Computed values

Within DFT (PBEsol), the (001) surface of rock-salt RbCl (Fm-3m) (19.6 Å film) is found to have a calculated band gap of 4.79 eV. As measured, bulk RbCl (NaCl type, Fm-3m) has a band gap of 8.2 eV.
Within DFT (PBE), a thin film exposing the (111) face of Au3Cu (with a thickness of about 9 Å) is found to have a calculated band gap of 0.00 eV.
Within DFT (PBE), InGaN2 (P-4m2) is found to have a calculated band gap of 0.20 eV. As measured, In0.5Ga0.5N (alloy, wurtzite, P63mc) has a band gap of 1.75 eV (film, 295 K, optical absorption).
The (101) surface of bct C (I4/mmm) (10.8 Å film, hydrogen-capped) was studied in hybrid DFT (HSE06), where its calculated band gap equals 2.68 eV. In experiments on bulk C (diamond, Fd-3m), the band gap is 5.4 eV (0 K).
Within DFT (PBE), Al12As9Sb2P (Pm) is found to have a calculated band gap of 1.21 eV.
Within DFT (PBEsol), the (010) facet of Pb3Sn2S5 (C2/m) (slab thickness = 6.3 Å) is found to have a calculated band gap of 0.00 eV.
The (010) surface of monoclinic ZrO2 (P21/c) (7.9 Å film) was studied in HSE06@PBE, where its calculated band gap equals 3.58 eV. When bulk ZrO2 (P21/c) is measured, the band gap is 5.5 eV.
An atomically thin sheet of Bi2Te3-type In2Te3 (R-3m) (1-layer-thick film) was studied in DFT (PBE), where its calculated band gap equals 0.00 eV. Experiment gives bulk In2Te3 (α, F-43m) a band gap of 1.1 eV (298 K).
Within DFT (r2SCAN), K4HgAsP (R3m) is found to have a calculated band gap of 1.18 eV.
Li2TaNbO6 (R3) was studied in HSE03, where its calculated band gap equals 5.35 eV.
Within DFT (LDA), Ge2S3Se (R-3m) is found to have a calculated band gap of 0.00 eV.
chromatite (CaCrO4) was studied in PBEsol+U, where its calculated band gap equals 2.26 eV.
Within DFT (LDA), Nb2WMo2 (C2/m) is found to have a calculated band gap of 0.00 eV.
An atomically thin sheet of Ga2TeSe (P3m1) (1-layer-thick film) was studied in HSE06@PBE, where its calculated band gap equals 1.93 eV. As measured, GaTe0.5Se0.5 (alloy, monoclinic, C2/m) has a band gap of 1.8 eV (nanostructure, photoluminescence).
Within HSE06@PBE, the (11-20) surface of MgZnO2 (P3m1) (9.9 Å film) is found to have a calculated band gap of 3.76 eV. Measurements on MgZnO2 (alloy, P63mc) find a band gap of 4.5 eV (film).
Within DFT (PBE), the (010) facet of TiO2 (Pnma) (slab thickness = 9.4 Å) is found to have a calculated band gap of 2.93 eV. Measurements on bulk TiO2 (phase not stated) find a band gap of 3.05 eV (above 800 K).
The (010) facet of monoclinic LiYO2 (slab thickness = 9.1 Å) was studied in DFT (PBEsol), where its calculated band gap equals 3.00 eV.
Within hybrid DFT (HSE06), a (111) film of SrF2 (about 10 Å thick) is found to have a calculated band gap of 8.10 eV.
BeSnAs2 (R3m) was studied in hybrid DFT (HSE06), where its calculated band gap equals 0.68 eV.
Within DFT (PBEsol), In3Al2Sb5 (Imm2) (remark: doubtful: the gap is so narrow that the bands may be crossed or inverted) is found to have a calculated band gap of 0.03 eV.
Within BLYP, the (010) facet of ScAlN2 (C2/m) (slab thickness = 6.0 Å) is found to have a calculated band gap of 1.39 eV.
The (001) surface of rock-salt HfC (Fm-3m) (4.6 Å film) was studied in DFT (PBE), where its calculated band gap equals 0.00 eV.
Within HSE06@PBE, the (010) surface of cotunnite-type CaH2 (Pnma) (8.8 Å film) is found to have a calculated band gap of 4.21 eV.
Within PBE0@PBE, the (11-20) facet of GaAlSb2 (P3m1) (slab thickness = 8.8 Å) is found to have a calculated band gap of 2.08 eV.
An atomically thin sheet of YLuCl6 (C2) (N = 3 layers) was studied in HSE06@PBE, where its calculated band gap equals 6.38 eV.
The (100) facet of In2GaAs3 (I-4m2) (slab thickness = 8.4 Å) was studied in HSE03, where its calculated band gap equals 1.38 eV.
Within hybrid DFT (HSE06), the (11-20) facet of InAlO3 (R3c) (slab thickness = 10.3 Å) is found to have a calculated band gap of 3.39 eV.
β-Ge3N4 (P63/m) was studied in DFT (LDA), where its calculated band gap equals 2.15 eV.
The (100) surface of orthorhombic ZnGeN2 (Pna21) (8.2 Å film) was studied in HSE06@PBE, where its calculated band gap equals 2.37 eV. As measured, bulk ZnGeN2 (beta-NaFeO2-type orthorhombic, Pna21) has a band gap of 3.4 eV (powder, UV-vis diffuse reflectance).
The (11-20) facet of CuPt-ordered InAlP2 (R3m) (slab thickness = 6.1 Å) was studied in DFT (PBEsol), where its calculated band gap equals 0.62 eV. Experimentally, Al0.5In0.5P (alloy, F-43m) has a smallest direct gap of 2.61 eV (film, 6e+17 carriers per cm³, p-type cladding layer in laser structure, photoreflectance).
Within HSEsol, the (11-20) facet of wurtzite InAs (slab thickness = 6.4 Å) (remark: doubtful: the step to a band edge, which was taken from another method's bands, may not hold here) is found to have a calculated band gap of 1.62 eV. Experiment gives InAs (wurtzite, P63mc) a band gap of 0.48 eV (nanostructure, 10 K, polarized photocurrent spectroscopy).
Within DFT (r2SCAN), the (11-20) facet of SrMn2P2 (P-3m1) (slab thickness = 5.7 Å) is found to have a calculated band gap of 0.00 eV.